| compound | symmetry | case | theory | remark | result | measured |
|---|---|---|---|---|---|---|
| Cd7S4Se3 | R3 | P substituting for S (site 1 of 2), 1 in 8 | HSE03 | - | calculated HOMO-LUMO gap 0.000 eV | - |
| Ag<sub>3</sub>Al<sub>5</sub> | #1 | - | r2SCAN | - | a 2.923 Å; cell parameter along the b axis 5.017 Å; cell parameter along the c axis 9.071 Å | - |
| RbTlS (110) | #12 | 8.4 Å slab | PBEsol | - | surface energy 0.21 J m-2 | - |
| layered hexagonal MgMoN<sub>2</sub> | - | Na<sub>Mo</sub>, 1 in every 8 substituted | WC | - | cell spin magnetic moment 0.937 Bohr magnetons; maximum spin magnetic moment on a single atom 0.210 Bohr magnetons | - |
| Pd4Al | P213 | (001) surface, 13.2 Å film | HISS | - | near-Fermi-level density of states (DOS, window half-width ≈ 0.2 eV) 0.225 states/eV per atom | - |
| Li<sub>2</sub>SnF<sub>6</sub> (001) | #136 | 13.8 Å slab | HSE06 | - | ionisation energy 10.38 eV | - |
| YbCuSb | #186 | - | PBEsol | - | a 4.456 Å; cell parameter along the c axis 7.220 Å; ρ 9.585 g/cm³; mean distance to the closest neighbouring atom 2.728 Å; minimum interatomic distance 2.632 Å | a = 4.452, c = 7.995 Å (GaGeLi type) |
| ordered Mg<sub>0.5</sub>Cd<sub>1.5</sub>Ge | #224 | - | r2SCAN | - | ρ 6.180 g/cm³; mean distance to the closest neighbouring atom 2.807 Å; a 6.482 Å; mean bond length at the Mg site for 4-fold coordination 2.807 Å; mean bond length at the Cd site for 4-fold coordination 2.807 Å | - |
| NbW<sub>3</sub>Mo<sub>2</sub> (110) | #74 | 8.1 Å slab | vdW-DF3-opt2 | doubtful: it includes the strain energy of another functional's geometry | surface energy 3.68 J m-2 | - |
| NiAgCu<sub>2</sub> (100) | #139 | 7.5 Å slab | TM | - | WF 4.62 eV | - |
| VZrCN | #166 | - | PBEsol | - | C<sub>33</sub> 469.2 GPa; C<sub>44</sub> 143.5 GPa; Poisson's ratio ν<sub>H</sub> in the Hill approximation 0.268; longitudinal wave velocity of the polycrystalline aggregate 8.494 km s⁻¹; polycrystalline transverse sound velocity 4.779 km s⁻¹; Debye temperature Θ<sub>D</sub> from the average sound velocity 725.4 K | - |
| BaPt2Au3 | P6/mmm | - | r2SCAN | - | near-Fermi-level density of states (DOS, window half-width ≈ 0.4 eV) 0.401 states/eV per atom | - |
| Hf<sub>2</sub>ZrTiO<sub>8</sub> | #44 | - | PBEsol | - | mean clamped-ion dielectric constant 5.546; polarization-averaged long-wavelength refractive index 2.355 | - |
| SrCoNiP<sub>2</sub> (100) | #119 | 7.6 Å slab | LDA | - | calculated bandgap 0.00 eV | - |
| Hf<sub>4</sub>NbCN<sub>4</sub> | #8 | neutral O<sub>i</sub>, 30-atom cell, chemical potentials of the pure elements | HSE06 | doubtful: it includes the strain energy of another functional's geometry | E<sub>form</sub> -0.40 eV | - |
| HfZrTiTe6 | P3m1 | neutral Te vacancy (site 1 of 6), 36-atom cell, from the pure elements | optB88-vdW | doubtful: it includes the strain energy of another functional's geometry | E<sub>form</sub> 2.97 eV | - |
| VIr<sub>5</sub> | #65 | - | rMS-RPBEl | doubtful: it includes the strain energy of another functional's geometry | ΔH<sub>f</sub> -0.35 eV per atom | - |
| CdO | R3m | Bi substituting for Cd (site 2 of 3), 1 in 21 | PBEsol | - | calculated width of the largest electronic gap close to E<sub>F</sub> 0.541 eV; calculated HOMO-LUMO gap 0.000 eV | undoped CdO (Fm-3m): band gap 0.8 eV |
| Cd<sub>6</sub>Zn<sub>2</sub>Se<sub>5</sub>Te<sub>3</sub> | #156 | Sb<sub>Se</sub> (site 2 of 5), 1 in every 15 substituted | LC-ωPBE | doubtful | calculated width of the largest electronic gap close to E<sub>F</sub> 1.920 eV; cell spin magnetic moment 0.000 Bohr magnetons; maximum spin magnetic moment on a single atom 0.000 Bohr magnetons | - |
| SrIrBN | P4/nmm | (100) surface, 13.1 Å film | r²SCAN+SOC | - | WF 3.53 eV | - |
| Be<sub>2</sub>Cu<sub>4</sub>SiGeSe<sub>8</sub> | #44 | - | PBEsol | - | ΔH<sub>f</sub> -0.33 eV per atom | - |
| BSe | #42 | two-dimensional (2D) nanosheet, 3-layer-thick film | r²SCAN+D3(BJ) | doubtful | electron effective mass m* 0.31 mₑ | - |
| Si<sub>8</sub>C<sub>7</sub>Ge | #216 | neutral V<sub>C</sub> (site 2 of 2), periodic cell with 64 atoms | LC-ωPBE | doubtful | cell spin magnetic moment 0.000 Bohr magnetons | - |
| Hf<sub>2</sub>Zr<sub>2</sub>CoRuSi<sub>4</sub> | #8 | - | TPSS | - | near-Fermi-level density of states (DOS, window half-width ≈ 0.4 eV) 0.564 states/eV per atom | - |